Computed values

Q: What does DFT-LDA give for orthorhombic Al₂BiSbTi₄ (Pmm2) ((2,2) superlattice)?
A: The N(E) within ~0.4 eV of EF is 0.772 states/eV per atom.

Task: estimate the PBE+D3(BJ) result for a free-standing 2D crystal of TaS₂ (tantalum(IV) sulfide).
Answer: workfunction 5.92 eV

Q: What does DFT-LDA give for a free-standing 2D crystal of PbCl₂ (lead dichloride) (180°-twisted bilayer, Cl-on-Cl stacking)?
A: The IP is 7.21 eV.

Q: What does GGA-PBE give for tetragonal CoGe₂NiSi₂ (P4mm) ((1,1) superlattice)?
A: The calculated density is 6.205 g/cm^3, the ⟨dNN⟩ is 2.375 Å, the lattice parameter a is 3.926 Å, the length of lattice vector c is 5.541 Å, the mean Si–neighbor distance (10 nearest neighbors) is 2.601 Å and the mean Ge–neighbor distance (10 nearest neighbors) is 2.652 Å.

Task: estimate the r²SCAN result for rhombohedral LiNaNbO₆Ta (R3) ((2,2) superlattice).
Answer: volume per atom 11.3 Å³/atom

Task: estimate the r²SCAN result for trigonal AlCu₂InNi₂ (P3m1) ((1,1) superlattice) (remark: doubtful: it includes the strain energy of another functional's geometry).
Answer: E_form 0.11 eV per atom

Task: estimate the r²SCAN result for tetragonal AlB₂InSb₄ (P-4m2) ((1,1) superlattice).
Answer: volume per atom 24.8 Å³/atom

Q: What does GGA-PBE give for monoclinic C₄HfNbTa₂V₂ (Pm) ((1,1) superlattice)?
A: The N(E) within ~0.4 eV of EF is 0.345 states/eV per atom.

Q: What does GGA-PBE give for CoPd (R-3m) (1 + 1 superlattice)?
A: The calculated density is 10.27 g/cm^3, the ⟨dNN⟩ is 2.648 Å, the lattice parameter a is 2.679 Å, the length of lattice vector c is 12.90 Å, the mean Pd–neighbor distance (12 nearest neighbors) is 2.664 Å and the mean Co–neighbor distance (12 nearest neighbors) is 2.664 Å.

Task: estimate the r²SCAN result for SrBaHf2O6 (P4/mmm).
Answer: calculated density 7.965 g/cm^3, ⟨dNN⟩ 2.229 Å, lattice parameter a 4.134 Å, length of lattice vector c 8.268 Å and mean Hf–neighbor distance (6 nearest neighbors) 2.067 Å

Q: What does TASK give for 2H-BaMnO3 (P63/mmc) (remark: not the ground state)?
A: The largest atomic spin magnetic moment is 3.056 μ_B.
When it is measured, the ordered moment is 1.31 μB (for Mn, 1.7 K, neutron powder diffraction).

Task: estimate the r²SCAN result for Al3SbAs2 (P3m1).
Answer: directionally averaged hole effective mass (harmonic mean) 0.250 m_e

Task: estimate the DFT-LDA result for a free-standing 2D crystal of SSeTi (bilayer, one layer rotated by 180°, S directly above Se).
Answer: N(E) within ~0.2 eV of EF 0.255 states/eV per atom

Task: estimate the DFT-LDA result for zinc-blende GaAs (F-43m).
Answer: bulk modulus 76 GPa
Experimentally, GaAs (F-43m) has a bulk modulus of 74.8 GPa.

Task: estimate the GGA-PBE result for orthorhombic ClCsI₂Sn (Pmmm).
Answer: directionally averaged hole effective mass (harmonic mean) 0.339 m_e

Task: estimate the GGA-PBE result for Fe2CoAg (Pmmm).
Answer: lattice parameter a 2.750 Å, cell parameter along the b axis 3.450 Å, length of lattice vector c 5.597 Å, calculated density 8.708 g/cm^3, ⟨dNN⟩ 2.478 Å and mean Ag–neighbor distance (12 nearest neighbors) 2.753 Å

Task: estimate the r²SCAN result for tetragonal CoIrRu₂ (I4/mmm) (remark: doubtful: it includes the strain energy of another functional's geometry).
Answer: E_form 0.15 eV per atom

Q: What does PBE+D3(BJ) give for a sheet of Bi2Se3 (two layers, turned 180°, Se over Se)?
A: The lattice parameter a is 4.115 Å, the ⟨dNN⟩ is 2.898 Å, the thickness d from the bottommost to the topmost atom is 17.62 Å and the center-to-center interlayer distance is 10.58 Å.

Q: What does GGA-PBE give for hexagonal AgCo₃ (P6₃/mmc)?
A: The magnetic moment is 1.31 μB/atom.

Q: What does MACE-MPA-0 (machine-learned potential) give for tetragonal Co₂HfSi (P4/mmm)?
A: The volume per atom is 13.1 Å³/atom.

Task: estimate the DFT-LDA result for a free-standing 2D crystal of SSeSn (2L, parallel, top-layer Se over bottom-layer Sn) (remark: doubtful).
Answer: IP 6.45 eV

Task: estimate the r2SCAN+rVV10 result for a free-standing 2D crystal of BiSbSnTe₄.
Answer: calculated bandgap energy 0.90 eV

Task: estimate the DFT-LDA result for HfVSiGe (Pmm2).
Answer: N(E) within ~0.4 eV of EF 0.754 states/eV per atom

Task: estimate the PW91 result for hexagonal MoN₂Si (P6₃/mmc) (remark: doubtful: it includes the strain energy of another functional's geometry).
Answer: E_form -0.18 eV per atom